Computed values

| crystal | space group | case | functional | remark | result | expt. |
|---|---|---|---|---|---|---|
| CsSb2Se4 | P-1 | - | r2SCAN+rVV10 | - | volume 31.1 Å³ per atom | - |
| potassium orthomolybdate | Fddd | - | GGA-PBEsol | - | volume 19.2 Å³ per atom | K2MoO4 (C2/m): volume = 18.21 Å³/atom (diffraction) |
| HfO2: polar orthorhombic HfO2 with 1 La, 1 O, 1 Y and 2 H added, and 2 Hf removed, in charge state −2, structure 9e12b0 | - | - | r²SCAN | - | energy from the start -2.19 eV | - |
| Li-Ba-Bi compound LiBaBi | P63/mmc | (10-10) surface | r²SCAN | - | barrier to splitting gaseous NH3 in r2SCAN 0.49 eV; barrier to splitting adsorbed NH3 in r2SCAN 1.16 eV; transition-state energy for splitting NH3 in r2SCAN 0.49 eV; adsorption energy of whole NH3 in r2SCAN -0.67 eV; energy of NH3's fragments side by side in r2SCAN -0.12 eV | - |
| Ni-Ru-Al compound NiRuAl2 | Fm-3m | - | r²SCAN | - | net magnetic moment 0.00 μB per atom | - |
| Cu3ZnScS4 | R3m | - | r²SCAN | - | calculated band gap 0.00 eV | - |
| Si: the Si(001) surface with 3 Cl added and 2 Si removed, structure 819b9d | - | - | Our DFT code (PBEsol) | - | energy from the start -0.28 eV | - |
| PbMgZn3Cl12 (lead magnesium zinc chloride) | P312 | - | rev-vdW-DF2 | - | formation energy -1.25 eV per atom | - |
| ScInSi (scandium indium silicide) | Cmcm | - | r2SCAN, with faces that a learned potential relaxed and DFT didn't | - | formation energy of a 5 nm particle, from slabs that a learned potential relaxed and DFT didn't -0.325 eV per atom | - |
| Ac3SbSe3 | C2 | - | r2SCAN+rVV10 | - | density 7.97 g/cm³; energy above competing phases -3 meV/atom; cohesive energy 5.34 eV/atom | - |
| diamond (C), doped with 10^20.38 cm⁻³ B, grown at 1700 °C with 10^−3 bar of hydrogen, annealed at 575 °C | - | - | VASP (PBEsol with hybrid band edges) | hydrogen from H2 or its compound with the anion, whichever gives it the lower chemical potential | log10 of the holes per cm³ 19.12; log10 of the solubility per cm³ 19.76; supersaturation 0.472 eV | - |
| CsInSiO4 | Imm2 | - | HSE | - | calculated least direct gap 4.52 eV | - |
| BiCdO2Cl | Cmcm | - | r2SCAN+rVV10 | - | density 7.30 g/cm³; energy above competing phases 62 meV/atom; cohesive energy 3.55 eV/atom | - |
| Mg2GeSe4 | I-4 | (100) surface | HSE06, with the vacuum from r2SCAN+rVV10 | - | ionisation energy by HSE06 at the most stable face 7.78 eV; electron affinity by HSE06 5.17 eV | - |
| LaOs2RhB2 (lanthanum osmium rhodium boride) | Cmmm | - | r²SCAN | - | net magnetic moment 0.00 μB per atom | - |
| orthorhombic silver aluminium oxide | - | - | r2SCAN+rVV10 | - | mean electron effective mass 0.39 electron masses | - |
| Ba2Mg2Bi2O (barium magnesium bismuth oxide) | I4/mmm | - | r2SCAN+rVV10 | - | volume 28.0 Å³ per atom | - |
| Ti-V-Sn compound Ti3V2Sn3 | P63/mcm | - | r²SCAN | - | net magnetic moment 0.00 μB per atom | - |
| cadmium metaarsenate | P-31m | - | G0W0 from r2SCAN | - | calculated band gap by G0W0 4.92 eV | - |
| Ga4Te (gallium telluride) | P-3m1 | (0001) surface | r²SCAN | - | surface energy 0.04 J/m² | - |
| V2Si2O9 | P3m1 | - | r²SCAN | - | density 2.15 g/cm³; energy above competing phases 52 meV/atom; cohesive energy 6.08 eV/atom | - |
| Na2MgSb4O12 | R-3 | - | r²SCAN | - | formation energy -1.83 eV per atom | - |
| rosiaite-type lead metaantimonate | - | - | r2SCAN, with faces that a learned potential relaxed and DFT didn't | - | formation energy of a 5 nm particle, from slabs that a learned potential relaxed and DFT didn't -1.442 eV per atom | - |
| barium zinc oxide | P3121 | - | r²SCAN | - | binding energy of a hydrogen-like donor 40.82 meV; orbital radius of a hydrogen-like donor 13.0 Å; static permittivity that screens a point charge 13.6 | - |
| Ac-Pt-Al compound AcPt3Al2 | P6/mmm | - | GGA-PBE | - | volume 19.1 Å³ per atom | - |
| surface with F–Si(O)–Si–H dimers under +1% strain | - | - | Quantum ESPRESSO (PBE, equivalent core) | - | Si 2p shift of the right atom -0.01 eV | - |
| La2OsGe2 (lanthanum osmium germanide) | Cmcm | - | r2SCAN+rVV10 | - | density 8.55 g/cm³; energy above competing phases 94 meV/atom; cohesive energy 5.71 eV/atom; states at Fermi level 0.72 per eV per atom | - |
| La2ThGe2 (lanthanum thorium germanide) | P4/mbm | - | r²SCAN | - | formation energy -0.81 eV per atom | - |
| HoHfN2 (holmium hafnium nitride) | P4/mmm | - | r²SCAN | - | formation energy -1.94 eV per atom | - |
| phenakite-type lithium zinc vanadate | - | - | HSE | - | calculated band gap 5.08 eV | - |
| EuScS2 (europium scandium sulfide) | R-3m | - | r²SCAN | - | formation energy -2.26 eV per atom | - |
| Ba-La-Cu compound Ba2La5Cu12 | P6/mmm | (0001) surface | r²SCAN | - | work function 2.61 eV | - |